Computed values

Compound & Symmetry & Case & Functional & Theoretical smallest direct gap [eV] & lab value \\
\hline
CuHfNS & R$\bar{3}$m & - & HSE06 & 2.834 & - \\
CaMg$_5$As$_4$ & P$\bar{3}$m1 & (11$\bar{2}$0) facet, film 4.3 angstroms in thickness & SG4 & 1.210 & - \\
Ca$_4$MgTe$_5$ & R$\bar{3}$m & - & HSEsol & 3.134 & - \\
In$_2$Al$_2$P$_3$As & P3m1 & (11$\bar{2}$0) facet, film 6.1 angstroms in thickness & HSE06 & 1.893 & - \\
NaAlF4 & Cmcm & - & vdW-DF-cx & 7.025 & - \\
CuAsO$_4$ & I4$_1$md & (110) facet, film 6.7 angstroms in thickness & r2SCAN & 0.529 & - \\
Hf$_3$S$_4$Se$_2$ & P31m & two-dimensional (2D) nanosheet, 2 monolayers & r²SCAN+D3(BJ) & 1.871 & - \\
RuPS & P2$_1$/c & - & GW (G0W0 from r²SCAN) & 1.575 & - \\
CaH2F4 & Fddd & (010) surface, 10.1 Å film & HSE06 & 9.215 & - \\
GaAl2P2Sb & Cm & (010) surface, 8.0 Å film & HSE12s+SOC & 1.875 & - \\
MgCd$_2$Se$_2$Te & P3m1 & (11$\bar{2}$0) facet, film 4.4 angstroms in thickness & HSEsol & 3.109 & - \\
InGaSeTe & P3m1 & two-dimensional (2D) nanosheet, layer number N = 1 & LDA & 0.386 & - \\
BaSe3 & Cmcm & (001) surface, 14.6 Å film & LDA & 0.466 & bulk BaSe3 (P-421m): smallest direct gap = 1.7 eV (powder, optical absorption edge) \\
SrZnBiH & P3m1 & (11$\bar{2}$0) facet, film 6.7 angstroms in thickness & HSE06 & 1.830 & - \\
MgSbSe2I & C2/m & - & HSE06 & 1.933 & - \\
SnGeO$_3$ & R$\bar{3}$ & - & r²SCAN+rVV10 & 3.309 & - \\